Calculated properties

SrTiSn3 in P63/mmc, No. 194 by r2SCAN → nearest-neighbour bond length d(Ti–Sn) 2.80 Å, nearest-neighbour bond length d(Sr–Sn) 3.49 Å
Ti2GeN in P63/mmc, No. 194 by r2SCAN → bulk resistivity times mean free path along the axis where the product is largest 19.8 ×10⁻¹⁶ Ω m²
BaCa3Pd in I4mm, No. 107 by r2SCAN+rVV10 → Fermi-level density of states 0.74 per eV per atom
Sr2Pt3Sn4Ge in P-4m2, No. 115 by r2SCAN → nearest-neighbour bond length d(Pt–Sn) 2.63 Å, nearest-neighbour bond length d(Sn–Ge) 2.75 Å, nearest-neighbour bond length d(Sr–Pt) 3.53 Å
CsBiSnBr6 in P312, No. 149 by r2SCAN+rVV10 → m*_DOS (electrons) 0.82 m_0, Nc at room temperature 1.9e+19 cm⁻³, gap to the next-higher conduction band 0.36 eV, effective mass of a hole (m*h) 6.9 m_0, hole density-of-states effective mass 7.3 m_0, effective density of states in the valence band at room temperature 4.9e+20 cm⁻³
YMgAu2Ga2 in P-3m1, No. 164 by r2SCAN → Ga 4p orbital occupancy per atom 2.8, band center ε_4p − EF of occupied Ga states -3.01 eV
Hf2Fe7 in C2/m, No. 12 by r2SCAN → logarithmic derivative of the magnetic moment with respect to volume 0.94, K 153 GPa
PdAu6Zn5 in Cmmm, No. 65 by r2SCAN → mean atoms-in-molecules (AIM) basin volume for Pd 15.8 Å^3, mean atoms-in-molecules (AIM) basin volume for Au 19.5 Å^3, mean atoms-in-molecules (AIM) basin volume for Zn 11.3 Å^3
FeRh9Ir2 in P4/mmm, No. 123 by r2SCAN → Fe 3d orbital occupancy per atom 6.4, band center ε_3d − EF of occupied Fe states -3.66 eV, Rh 4d orbital occupancy per atom 8.2, band center ε_4d − EF of occupied Rh states -3.16 eV, Ir 5d orbital occupancy per atom 7.8, band center ε_5d − EF of occupied Ir states -3.60 eV
Hf4C2BiSb in P-6m2, No. 187, Sb-121 Moessbauer spectrometry by r2SCAN → δ(Sb) relative to InSb 0.68 mm/s, nuclear quadrupole coupling constant of antimony 6.31 mm/s, electric field gradient Vzz at Sb -14.4 ×10²¹ V/m², (Vxx − Vyy)/Vzz at the Sb site 0.00
Nb6PtAl in Pm-3, No. 200 by r2SCAN → Fermi-level density of states 1.33 per eV per atom
PuRhGa in P-62m, No. 189 by r2SCAN → Fermi-level density of states 1.06 per eV per atom
K2USb2S6 in C2/m, No. 12 by r2SCAN+rVV10 → electron effective mass along the a axis 8.9 m_0, me* along b 12 m_0
CaRuSb2 in P4/nmm, No. 129, Ru-99 Moessbauer spectrometry by r2SCAN → isomer shift at Ru nuclei with respect to a metallic Ru absorber -0.59 mm/s, nuclear quadrupole coupling constant of ruthenium 0.25 mm/s, electric field gradient Vzz at Ru 3.23 ×10²¹ V/m², (Vxx − Vyy)/Vzz at the Ru site 0.00
Hf4C2Bi in R-3m, No. 166 by r2SCAN → electric field gradient Vzz at C 0.13 ×10²¹ V/m², (Vxx − Vyy)/Vzz at the C site 0.00, electric field gradient Vzz at Bi -47.8 ×10²¹ V/m², (Vxx − Vyy)/Vzz at the Bi site 0.00, absolute value of the nuclear quadrupole coupling constant of bismuth 488 MHz, highest zero-field quadrupole resonance frequency of the Bi nuclei 81.3 MHz
YPdCuGa2 in I-4m2, No. 119 by r2SCAN → plasma frequency ωp 5.81 eV, root-mean-square Fermi velocity 6.30 ×10⁵ m/s, resistivity–mean free path product (ρλ) 9.95 ×10⁻¹⁶ Ω m², lowest Drude plasma frequency 5.75 eV, max. plasma freq. 5.83 eV, ρλ along the most favorable axis 9.43 ×10⁻¹⁶ Ω m²
Ag(AsF6)F in Imma, No. 74 by r2SCAN → mh* (∥ a) 4.7 m_0
ErCdGa in P-62m, No. 189 by r2SCAN → atomic volume 21.4 Å^3/atom
Mg6Ag10Zn in P-31m, No. 162 by r2SCAN → electric field gradient Vzz at Mg 0.60 ×10²¹ V/m², (Vxx − Vyy)/Vzz at the Mg site 0.02, absolute value of the nuclear quadrupole coupling constant of magnesium 2.88 MHz, highest zero-field quadrupole resonance frequency of the Mg nuclei 0.864 MHz, electric field gradient Vzz at Zn 3.06 ×10²¹ V/m², (Vxx − Vyy)/Vzz at the Zn site 0.00
CrTi5N6 in C2/m, No. 12 by r2SCAN → maximum spin moment within an atomic sphere 2.17 μB
Sr3MnSb2O9 in P-3m1, No. 164 by r2SCAN+U → bulk modulus B 147 GPa
NaPtPS4 in I4/mcm by r2SCAN → m*_DOS (electrons) 1.4 m_0, Nc at room temperature 4.1e+19 cm⁻³, gap to the next-higher conduction band 0.42 eV, effective mass of a hole (m*h) 1.6 m_0, hole density-of-states effective mass 1.6 m_0, effective density of states in the valence band at room temperature 5e+19 cm⁻³
Tl4TeO5 in P-1, No. 2 by r2SCAN → Te 5p orbital occupancy per atom 1.3, occupied Te 5p band centre relative to the VBM -5.45 eV, O 2p orbital occupancy per atom 4.9, occupied O 2p band centre relative to the VBM -2.65 eV
SrCo2GaN in Cmcm, No. 63 by r2SCAN → formation energy -0.34 eV/atom
Ca5MgBr12 in C2/m, No. 12 by r2SCAN+rVV10 → electron effective mass along the a axis 0.80 m_0, me* along b 0.80 m_0, effective electron mass along c* 13 m_0
Fr2Ni3S4 in Fmmm, No. 69 by r2SCAN+rVV10 → mh* (∥ a) 2.3 m_0, hole effective mass along b 2.3 m_0
Ba2Sr2Zn3Si5 in P-6m2 by r2SCAN → L* (CIELAB colour) 70, CIELAB a* 4, b* coordinate in CIELAB colour space -1, chroma (C*ab) 4
antifluorite Rb2S in Fm-3m, No. 225 by r2SCAN+rVV10 → atomic volume 38.1 Å^3/atom [measured: volume = 37.31 Å³/atom (diffraction)]
Rb2KGaBi2 in Ibam, No. 72 by r2SCAN+rVV10 shifted to the HSE06 gap → RI at 589 nm (along a) 2.78, index of refraction along b at a wavelength of 589 nm 2.75, RI at 589 nm (along c) 3.69
ordered Ba0.5Sr0.5Cl2 in R-3m, No. 166 by r2SCAN+rVV10 → electric field gradient Vzz at Ba -0.32 ×10²¹ V/m², (Vxx − Vyy)/Vzz at the Ba site 0.00, absolute value of the nuclear quadrupole coupling constant of barium 1.84 MHz, highest zero-field quadrupole resonance frequency of the Ba nuclei 0.918 MHz, electric field gradient Vzz at Sr -0.42 ×10²¹ V/m², (Vxx − Vyy)/Vzz at the Sr site 0.00
TiAuGa in Immm, No. 71 by r2SCAN → net spin moment 0.00 μB/atom
C15 ZrFe2 by r2SCAN → mean Bader charge on zirconium atoms 1.32 e, mean Bader charge on iron atoms -0.66 e